Calculated properties

Ba4PdSeI2 in P2/m, neutral V_Pd, 32-atom supercell, referenced to the pure elements by HSE06 (remark: doubtful: it includes the strain energy of another functional's geometry) → formation energy 1.76 eV
Sb6SSe3Te5 in P1, neutral V_Se (site 2 of 3), 30-atom supercell, referenced to the pure elements by optB86b-vdW (remark: doubtful: it includes the strain energy of another functional's geometry) → formation energy 1.42 eV
Ir in R-3m, (10-11) surface, 11.7 Å film by r²SCAN → work function φ 5.48 eV [observed: Ir (Fm-3m): work function 5.46 eV]
silver gallium sulfide AgGaS2 in Pna2_1, (010) surface, thickness t = 4.0 Å by HISS → E_vac − E_VBM 7.23 eV
Pd3Zn2O8 in C2/m by HISS → calculated E_gap 3.50 eV
Mg2Rh2Si in P4/mbm, (100) surface, 6.1 Å film by r²SCAN → work function φ 3.75 eV
PbSn5Se2S4 in C2 by GGA-PBEsol → ρ 6.051 g/cm³, average distance from each atom to its closest neighbor 2.881 angstrom, length of lattice vector a 7.153 angstrom, b lattice parameter 12.37 angstrom, lattice parameter c 7.153 angstrom, conventional unit-cell parameter β 109.6 °
CdZn2STe2 in P3m1 by r2SCAN+D3(BJ)-ATM → calculated largest energy gap near the Fermi level 1.175 eV, calculated energy of the lowest unoccupied state relative to the highest occupied state 1.175 eV
SnZrS3 in Pnma, (010) surface, 3.7 Å film by HSE06 → calculated E_gap 2.86 eV [observed: bulk SnZrS3 (Pnma): band gap 1.16 eV (powder, optical measurement)]
platinum telluride PtTe5 in P2/m by N12 → average DOS within approximately ±0.4 eV of the Fermi level 0.335 states/eV per atom
yttrium scandium gallium nitride YSc2Ga3N6 in C2/m, neutral V_N (site 2 of 2), 36-atom supercell, referenced to the pure elements by GGA-PBEsol → formation energy 3.16 eV
tantalum molybdenum oxide Ta2MoO6 in P4_2/mnm, (001) surface, thickness t = 4.3 Å by r2SCAN+rVV10 → work function φ 3.38 eV
Cs2MgFeC6N6 in Fm-3m, Ga substituting for C, 1 in 12 by r²SCAN → total spin moment ms of the cell 1 μ_B, highest spin moment of any atom 0.605 μ_B
gadolinium copper oxide GdCuO2 in R-3m by r²SCAN → lowest q = 0 optical phonon frequency ν_opt (minus sign if imaginary) 113.0 cm-1
Pb4SnS5 in C2/m, As substituting for S (next to 5 Pb and 1 Sn), 1 in 15 by r²SCAN → length of lattice vector a 13.92 angstrom, b lattice parameter 4.202 angstrom, lattice parameter c 10.28 angstrom, average bond length at the dopant site (6 nearest neighbors) 2.940 angstrom, volume change per atom -0.411 %
RbK2I3 in Immm, (010) surface, 10.7 Å film by r²SCAN → E_surf 0.10 J/m²
TiO2-II in Pbcn, Pb substituting for Ti, 1 in 8 by optB86b-vdW (remark: doubtful: it includes the strain energy of another functional's geometry) → ΔE_sub 7.16 eV
Sc2Ti6AsP3 in Amm2 by r²SCAN → E_f -1.13 eV per atom
CaYNi2As2 in P63/mmc, neutral Y vacancy, 36-atom cell, from the pure elements by r2SCAN+rVV10 → formation energy 5.11 eV
Y-Pd-Au compound YPdAu4 in R3m by r²SCAN → length of lattice vector a 5.436 angstrom, lattice parameter c 13.33 angstrom
PdNi3GeSi3 in R3, Li_Pd, sublattice concentration 1/4 by HSE06 → average DOS within approximately ±0.4 eV of the Fermi level 0.285 states/eV per atom
Pd-Au-Ag compound Pd9Au2Ag in P4/mmm, neutral V_Pd (site 4 of 4), 24-atom supercell, referenced to the pure elements by r2SCAN+D3(BJ)-ATM → formation energy 1.22 eV
V2Al3 in P4132 by r²SCAN → V/N 14.9 A^3/atom
Rh-In compound Rh3In4 in R-3m, (0001) surface, thickness t = 21.7 Å by HSE06 → work function φ 4.24 eV
La-Pt-Au-Pb compound La8Pt5AuPb2 in Fmm2 by GGA-PBEsol → V/N 26.6 A^3/atom
In-Ga compound InGa2 in Fd-3m, Sn_Ga, sublattice concentration 1/16 by HSE06 (remark: doubtful) → ΔE_sub 0.11 eV
TiMo2Si2C5 in R3m, neutral Si vacancy (site 1 of 2), 40-atom cell by r2SCAN+SOC → average DOS within approximately ±0.4 eV of the Fermi level 0.375 states/eV per atom
lanthanum palladium telluride LaPd6Te2 in Cm, neutral Pd_Te (5-fold site), supercell of 36 atoms by GGA-PBEsol → average DOS within approximately ±0.4 eV of the Fermi level 0.525 states/eV per atom
HfSHBr, Ta_Hf in a sheet, sublattice concentration 1/9 by LAK (remark: doubtful) → work function φ 4.97 eV
SnGe3Si2N8 in C2/m, neutral V_Ge (4-fold site), 28-atom supercell, referenced to the pure elements by GGA-PBEsol (remark: doubtful: the cell isn't fully relaxed) → formation energy 7.79 eV
strontium magnesium zinc germanide SrMgZnGe2 in I-4m2, (100) surface, thickness t = 6.6 Å by r²SCAN (remark: doubtful) → average DOS within approximately ±0.2 eV of the Fermi level 0.435 states/eV per atom
(010)-oriented La3Pt2NiZnSn2 surface in Amm2, thickness t = 19.4 Å by r²SCAN → E_surf 1.02 J/m²